Computed values

At the LDA level, AlGa2N2As [#44] shows a density of electronic states g(E) within roughly 0.4 eV on either side of the Fermi level of 0.104 states/eV per atom.
According to r2SCAN, SnCu2SSe2 [#8] has a calculated HOMO-LUMO energy gap ΔE_HL of 0.000 eV.
According to HSE06, Ag2MgGeS4(100) surface [#82] (film 11.3 angstroms in thickness) has a VBM depth below vacuum of 6.77 eV.
At the HSE06 level, intermetallic IrCo11 [#187] (remark: doubtful: the cells may be in different spin or electronic states, so their differences needn't come from the stated change) shows a density of electronic states g(E) within roughly 0.4 eV on either side of the Fermi level of 0.337 states/eV per atom, a spin polarization near the Fermi level of -20.14 % and a maximum spin magnetic moment on a single atom of 2.096 μB.
According to HSE06, the magnesium niobium sulfide MgNb2S4 [#58] has a calculated bandgap energy of 0.94 eV.
According to BLYP, a thin (001)-oriented layer of vanadium phosphide VP4 (thickness ≈ 8 Å, As substituted for the outermost P) (remark: doubtful: this method may have relaxed the cell to another structure than the given one) has a density of electronic states g(E) within roughly 0.2 eV on either side of the Fermi level of 0.559 states/eV per atom.
According to LDA, a freestanding sheet of ordered InSe0.75S0.25 (remark: doubtful: it includes the strain energy of another functional's geometry) has a mixing enthalpy ΔH_mix with respect to InSe and InS in the same 2D structure of 2.512 meV atom⁻¹.
At the HSE06 level, SnPb4Se2Te3(010) surface [#8] (film 6.7 angstroms in thickness) shows a VBM depth below vacuum of 4.77 eV.
According to r²SCAN-L, a neutral O vacancy (site 1 of 3) in SrPbHf2O6 [Imm2] (30-atom cell) has a calculated largest energy gap near the Fermi level of 1.683 eV and a calculated HOMO-LUMO energy gap ΔE_HL of 1.006 eV.
According to rigid-ion Morse (force field), Ruddlesden-Popper ZrBa2O4(100) surface [#139] (film 6.3 angstroms in thickness) has a γ_surf of 1.21 J/m2.
At the PET-OMat-S (machine-learned potential) level, intermetallic CoPt2Al4 [#10] shows a Debye characteristic temperature from elastic data of 408.4 K.
At the HSE06 level, intermetallic W2Mo8Cr(100) surface [#12] (film 15.3 angstroms in thickness) (remark: doubtful: it includes the strain energy of another functional's geometry) shows a γ_surf of 3.89 J/m2.
According to LDA, Na2LaSbTe2S2 [P2/m] has an average volume per atom of 27.7 Å³ per atom.
At the PBEsol level, a thin (100)-oriented layer of intermetallic NbMo2Al8 (around 14 Å in thickness, indices relative to the ordered structure's axes, outermost Al exchanged for Co) shows a magnetic moment per atom of 0.08 μB per atom.
Experimentally, BaCu2Se2 (Pnma) has an optical gap of 1.8 eV (roughly, at room temperature, by optical transmission and diffuse reflectance, on a polycrystal). At the r²SCAN+D4 level, the (11-20) surface of BaCu2Se2 [P-3m1] (10.4 Å film) shows a calculated bandgap energy of 1.16 eV.
According to HSE06, Y substituting for Zr (site 2 of 3) in Zr3TiSb2As2 [P3m1] (1 in 12) has an energy of substitution of -0.42 eV.
According to HSE06, the tantalum silicide TaSi [#198] has a density of electronic states g(E) within roughly 0.2 eV on either side of the Fermi level of 0.239 states/eV per atom.
According to HSE06, intermetallic FeIr2Ni(100) surface [#119] (film 7.3 angstroms in thickness) (remark: doubtful: it includes the strain energy of another functional's geometry) has a γ_surf of 2.45 J/m2.
According to r²SCAN+rVV10, a freestanding sheet of CoTeMoO6 [#18] (2-layer-thick film) (remark: not the ground state) has a cleavage energy of 0.56 J/m2.
At the PBEsol level, intermetallic FeCo4Pd6Cu [#25] shows an average volume per atom of 12.9 Å³ per atom.
According to r2SCAN, an antimony-for-phosphorus substitution in BSi2P [#122] (substitution level 1/16) has an energy of substitution of 1.99 eV.
According to TM, a silver-for-magnesium substitution in intermetallic MgZrRh [#129] (substitution level 1/18) has a density of electronic states g(E) within roughly 0.4 eV on either side of the Fermi level of 0.641 states/eV per atom.
At the r2SCAN level, In2CdGeAs4(100) surface [#121] (film 15.1 angstroms in thickness) shows a γ_surf of 1.04 J/m2.
According to PET-OMat-S (machine-learned potential), a neutral nitrogen vacancy (site 4 of 5) in Ga5InN5As [#8] (36-atom simulation cell, with respect to the elemental phases) has a formation energy of 1.13 eV.
At the PBEsol level, the (100) facet of hafnium palladium silicide Hf2PdSi2 [#12] (film 13.4 angstroms in thickness) shows a density of electronic states g(E) within roughly 0.2 eV on either side of the Fermi level of 0.486 states/eV per atom.
According to HSE06, a sulfur-for-nitrogen substitution in barium iron nitride Ba3FeN3 [#176] (substitution level 1/12) (remark: doubtful: it includes the strain energy of another functional's geometry) has an energy of substitution of -1.14 eV.
At the r2SCAN level, a neutral scandium-on-gallium antisite defect in scandium gallium oxide Sc6Ga2O [#225] (calculated in a cell of 36 atoms) shows a density of electronic states g(E) within roughly 0.4 eV on either side of the Fermi level of 0.934 states/eV per atom.
At the PET-OMat-S (machine-learned potential) level, the (110) facet of barium tungsten nitride BaWN3 [#12] (film 14.9 angstroms in thickness) shows a γ_surf of 0.52 J/m2.
At the HSE06+D3(BJ) level, Sn3SiS4Te4 [#1] shows a median ħω of optical transitions of 5.247 eV.
At the HSE06 level, the (11-20) surface of CaMgAu2 [R-3m] (4.7 Å film) (remark: doubtful: it includes the strain energy of another functional's geometry) shows a γ_surf of 0.76 J/m2.
According to PBEsol, the iron aluminum silicide Fe5Al4Si [#123] has a maximum spin magnetic moment on a single atom of 0.744 μB.
At the PET-OMat-S (machine-learned potential) level, intermetallic Y2Co2Zn(100) surface [#71] (film 8.1 angstroms in thickness) shows a γ_surf of 1.23 J/m2.